First-principles data

Task: estimate the EAM (force field) result for Ni2CoPd (P4/mmm).
Answer: second-order elastic constant C44 83.62 GPa

Q: What does r²SCAN give for fcc Ir (Fm-3m)?
A: The second-order elastic constant C44 is 276.9 GPa, the Poisson's ratio from the Hill-averaged bulk and shear moduli is 0.239, the polycrystalline longitudinal sound velocity is 5.592 km s⁻¹, the transverse sound velocity v_t of the polycrystalline aggregate is 3.276 km s⁻¹ and the Debye temperature from elastic constants is 445.5 K.
In experiments on it, the C44 is 262 GPa (fcc), the Poisson's ratio is 0.26, the longitudinal speed of sound is 5380 m/s, or 5.38 km/s (fcc, 293 K), the transverse speed of sound is 3.145 km/s (298 K, quasi-isotropic) and the Debye temperature is 420 K (calorimetric, fit of specific heat).